GaAgGeSiP4 in #82 by r2SCAN => bulk modulus K 89 GPa
BaCO3 in R3m by HSE06 => total (electronic + ionic) dielectric constant 8.4; vs experiment: BaCO3 (Pnma): static permittivity 8.53 (powder, 291 K, dielectric measurement at 200 kHz)
Mo3Ta in #129 by r2SCAN => magnetic moment 0.00 μB/atom
Hf3N4(023) surface in #63 by r2SCAN => specific surface energy 1.70 J/m^2
Si3F10 in Pm, gap: HSE06, wavelength: 589, thickness: 500 by r2SCAN with independent particles and HSE06's gap, where absorption reaches 1 per μm => E(α = 1 μm⁻¹) 3.13 eV
BeZr4B7 in #191 by r2SCAN => phonon-limited resistivity at room temperature along the most conductive direction (r2SCAN, with any spin-orbit correction) 7.31 μΩ-cm
zinc-blende GeSi by HSEsol, of the electrons alone, at long wavelengths => birefringence magnitude 0.000, RI 3.515
Zr5N4 in P-3m1 by r2SCAN+D4 => modulus of elasticity in shear 106 GPa, Young's modulus E 275 GPa
PF3·2HF(2-10) surface in #1 by r2SCAN+rVV10 => specific surface energy 0.11 J/m^2
WP in P-6m2, spin-orbit: if heavy by the Boltzmann equation for a metal (r2SCAN, scaled by Ziman's formula, with PBEsol's spin-orbit correction) => ρ_ph(77 K) from Ziman's formula (r2SCAN, with any SOC correction) 1.39 μΩ-cm
Mn3Ba in #194 by r2SCAN => average volume per atom 27.6 Å3/atom
CoLaCaN2 in #62 by r2SCAN => magnetic moment 0.00 μB/atom